Benchmark for C20H14I2N4O2 (P-1)

Volume. Experiment gives 12.40 Å³/atom (293 K, diffraction) and 12.58 Å³/atom (293 K, diffraction). Calculations give 11.54 Å³/atom with r²SCAN+rVV10.